Calculated properties

- Na2SrGeS4 (R3c), with r2SCAN cell and atomic positions: DD-r2SCANH with spin-orbit coupling calculated least direct gap 4.77 eV [measured: band gap 3.8 eV (powder, optical absorption edge)]
- marcasite-type OsP2 (Pnnm): r2SCAN+D4 calculated least direct gap 1.22 eV
- SnGeS3 (P21/c), geometry: r2SCAN-rVV10: HISS calculated least direct gap 2.62 eV [measured: band gap 2.23 eV]
- Tl3PS4 (Pnma): HSEsol calculated least direct gap 2.64 eV [measured: band gap 2.2 eV (from P K emission and absorption edges, error 0.3 eV, X-ray emission and absorption)]
- pyrite-type MnTe2: HSE06+D3 (remark: D3 may have made this false) calculated least direct gap 0.57 eV
- Rb2In2(Te4O10)(TeO3)2 (P-1), with r2SCAN cell and atomic positions: r2SCAN0 calculated least direct gap 5.40 eV
- rhombohedral SbI3 (R-3): SCAN calculated least direct gap 2.22 eV [measured: band gap 2.3 eV]
- tetragonal TlInTe2, geometry: r2SCAN-rVV10: B3LYP calculated least direct gap 1.54 eV
- OsO4 (C2/c): vdW-DF-cx calculated least direct gap 3.51 eV
- KSb (P21/c): vdW-DF2 calculated least direct gap 0.60 eV [measured: band gap 0.9 eV]
- KV2O4(IO3)3 (Ima2): r2SCAN+rVV10, corrected for spin-orbit coupling calculated least direct gap 1.79 eV
- SrBi2Nb2O9 (Cmc21), on the r2SCAN structure: G₀W₀@r2SCAN, plus r2SCAN's shift by spin-orbit coupling calculated least direct gap 4.01 eV [measured: band gap 3.43 eV (powder, UV-visible absorption edge)]
- FeSO4 (Pnma): BEEF-vdW calculated least direct gap 0.53 eV
- YCl3 (C2/m): vdW-DF2 calculated least direct gap 4.50 eV
- ZnSb2O6 (P42/mnm), with r2SCAN cell and atomic positions: PBEsol-1/2 calculated least direct gap 2.77 eV [measured: band gap 3.38 eV (tri-rutile, single crystal, optical absorption)]
- LuCd4O(BO3)3 (Cm): HSE06 calculated least direct gap 3.84 eV
- Nowotny–Juza LiZnN: vdW-DF2 calculated least direct gap 0.33 eV [measured: band gap 1.98 eV (photoacoustic spectroscopy)]
- Li2CdGeS4 (Pmn21): HSEsol calculated least direct gap 3.45 eV [measured: band gap 3.1 eV (powder, diffuse reflectance)]
- zincblende ZnS: r2SCANh calculated least direct gap 3.37 eV [measured: band gap 3.54 eV (β, 300 K)]
- rocksalt KBr (Fm-3m): HSE06 calculated least direct gap 5.52 eV [measured: band gap 7.5 eV]
- tetragonal PtS, with r2SCAN cell and atomic positions: DD-r2SCANH with spin-orbit coupling calculated least direct gap 1.26 eV [measured: band gap 1.4 eV (powder, diffuse reflectance)]
- delta-VN: HSE06 calculated least direct gap 1.39 eV
- Zn2P2S6 (C2/m), geometry: r2SCAN-rVV10: PBE0 calculated least direct gap 4.27 eV
- antigorite (Mg48Si34O85(OH)62): r2SCAN+rVV10 calculated least direct gap 5.05 eV
- BiCu3S3 (P212121): PBE calculated least direct gap 0.62 eV [measured: BiCu3S3 (P212121): smallest direct gap 1.18 eV (film, 80 K, optical absorption onset)]
- monoclinic HfO2 (P21/c), on the r2SCAN structure: DD-r2SCANH with spin-orbit coupling calculated least direct gap 6.61 eV [measured: smallest direct gap 5.61 eV (monoclinic, powder, 300 K, diffuse reflectance)]
- MgIn2S4 (Imma), with r2SCAN cell and atomic positions: QSGW with the vertex calculated least direct gap 2.44 eV
- ZrSe3 (P21/m), geometry: r2SCAN-rVV10: CAM-B3LYP calculated least direct gap 4.03 eV
- Ga2Sn2S5 (Pna21): r2SCANh calculated least direct gap 2.54 eV
- Th3N4 (R-3m): PBE0 calculated least direct gap 3.55 eV
- delta-NaAsSe2: PBEsol calculated least direct gap 1.07 eV [measured: NaAsSe2 (Pc): band gap 1.75 eV (powder, optical absorption edge)]
- KBiSe2 (R-3m): rVV10 calculated least direct gap 1.29 eV [measured: KBiSe2 (alloy, Fm-3m): band gap 0.84 eV (diffuse reflectance)]